Simulation summary

Ba₂SbH [P4/nmm] was studied in r²SCAN+rVV10, where its net magnetic moment μ equals 0.00 μ_B/atom. Within DFT (r2SCAN), LaZrN₂ [P4/nmm] is found to have a crystallographic density Dx of 6.44 g/cm³, a cohesive energy per atom of 6.41 eV per atom and a DOS at the Fermi level of 0.297 per eV per atom. Within r²SCAN+rVV10, NaGaSiTe₄ [I-4] is found to have an atomic volume of 32.9 A^3/atom. Ir Σ5(210) with Hf was studied in our DFT code (PBE), where its solute segregation energy ΔE_seg equals -0.870 eV per solute, its embrittling potency ΔE_emb equals -0.413 eV per solute, its segregation energy of the most weakly bound solute equals -0.870 eV and its GB expansion δz equals 0.969 Å. a crystal of GaAs grown at anion share 0.6 and a temperature of 400 °C, with beryllium doping of 10^19.62 per cm³ was studied in our DFT code (r²SCAN), where its log₁₀ of the hole density in cm⁻³ equals 19.62 and its supersaturation in energy terms equals -0.200 eV. GdBrCl [P6₃mc] was studied in r²SCAN+rVV10, where its max. atomic moment equals 7.30 Bohr magnetons, its magnetisation μ0M equals 0.00 T and its magnetic energy difference ΔE = E_other − EFM (lowest-energy other order) equals -1 meV per magnetic atom. Within DFT (r2SCAN), K2NiF4-type Ca₂SiO₄ [I4/mmm] is found to have an atomic volume of 10.6 A^3/atom. Measurements on Ca2SiO4 (P21/c) find a volume of 12.36 Å³/atom (diffraction). A (331) slab of PdTlPb [F-43m] was studied in r²SCAN+rVV10, where its γ_surf equals 0.77 J m⁻². Within our DFT code (PBEsol), Al2O3: the α-Al2O3(0001) surface with 2 F, 2 O and 2 H added, structure 160831 is found to have an energy change from the start of -5.43 eV. A (10-11) slab of Ta₅Ga₃ [P6₃/mcm] was studied in DFT (r2SCAN), where its work function Φ equals 4.08 eV. Lu₂MgO₄ [Fd-3m] was studied in DFT (r2SCAN), where its atomic volume equals 13.5 A^3/atom. K3YV2O8 [P-3m1] was studied in DFT (r2SCAN), where its theoretical direct band gap equals 3.91 eV. Within DFT (r2SCAN), Ni6CdSb [P4/mmm] is found to have a theoretical band-gap energy of 0.00 eV. Within DFT (r2SCAN), Cs2Cu2ZrTe4 [C222] is found to have a formation enthalpy of -0.92 eV per atom. Within RPBE, a (111) slab of ThUAl₆ [Fm-3m] is found to have a H adsorption energy (RPBE) of -0.37 eV. Within DFT-PBE, Ca3Ir [Pm-3m] is found to have an atomic volume of 26.0 A^3/atom. Within DFT-PBE, the (001) surface of LaAl2Ge2 [I4/mmm] is found to have a γ_surf of 0.60 J m⁻². Within DFT (r2SCAN), Ba₅NiCuAg₃ [Cmc2₁] is found to have a crystallographic density Dx of 5.47 g/cm³, a cohesive energy per atom of 2.85 eV per atom and a DOS at the Fermi level of 0.72 per eV per atom. Within DFT-PBE, Ca₃Mg [Pm-3m] is found to have a crystallographic density Dx of 1.65 g/cm³, a cohesive energy per atom of 1.82 eV per atom and a DOS at the Fermi level of 1.32 per eV per atom. Within r²SCAN+rVV10, BaZr₂TeS₃ [I4/mmm] is found to have a net magnetic moment μ of 0.00 μ_B/atom. IrPS [Pca2₁] was studied in DFT (r2SCAN), where its formation enthalpy equals -0.89 eV per atom. GaP containing 5×10¹⁶ beryllium atoms/cm³ at a strain of +0.39% was studied in VASP (PBEsol), where its binding energy equals 45.3 meV, its root-mean-square radius equals 2.52 nm and its T_freeze-out equals 143 K. Within DFT-PBE, WC/HfO₂ (1.4 nm)/SiO₂ (0.7 nm) with 3 N in the oxygen plane is found to have an interface separation work (W_sep) of 6.41 J m⁻². Zr3Ni4Sn3 [P3m1] was studied in DFT (r2SCAN), where its formation enthalpy equals -0.62 eV per atom. NpOBr [P4/nmm] was studied in DFT (r2SCAN), where its net magnetic moment μ equals 0.00 μ_B/atom. Within r²SCAN+rVV10, a (0001) slab of PbSnO₃ [R-3] is found to have an ionization potential (semilocal DFT) of 5.19 eV and an E_vac − E_CBM (semilocal DFT) of 1.78 eV. Within DFT (r2SCAN), a (10-14) slab of ScAlN₂ [R-3m] is found to have a γ_surf of 1.28 J m⁻². AmO [P6₃mc] was studied in DFT (r2SCAN), where its net magnetic moment μ equals 3.47 μ_B/atom. Interstitial H in ScMg3 [I-43m] was studied in DFT-PBE, where its binding energy Eb of one inserted H atom equals 0.98 eV, its change in cell volume induced by one extra hydrogen atom equals 1.7 Å³ and its change in total magnetic moment of the cell on adding one H atom equals 0.00 Bohr magnetons. Within DFT (r2SCAN), K₂SiTe₃ [C2/m] is found to have a formation enthalpy of -0.79 eV per atom. CsSb4O6I [P6/mmm] was studied in G0W0@r²SCAN, where its theoretical G₀W₀ quasiparticle band gap equals 4.19 eV. TaS₂I₂ [P-1] was studied in HSE06+D3, where its net magnetic moment μ equals 0.00 μ_B/atom.